Calculated properties

Calculations on Fe3YBa2O8 in P4/mmm with r²SCAN yield a maximum local magnetic moment of 3.71 μB, a magnetisation μ0M of 0.00 T and an E(lowest non-FM order) − E(FM) of -308 meV per magnetic atom. When it is measured, the ordered moment is 3.49 μB (for Fe, 295 K, neutron powder diffraction).
Calculations on InMn7N2 in P4/mmm with r2SCAN+rVV10 (remark: the magnetic order is undecided) yield a maximum local magnetic moment of 4.00 μB, a magnetisation μ0M of 0.23 T, a magnitude of the spin polarization at the Fermi level of 23 % and an E(lowest non-FM order) − E(FM) of -83 meV per magnetic atom.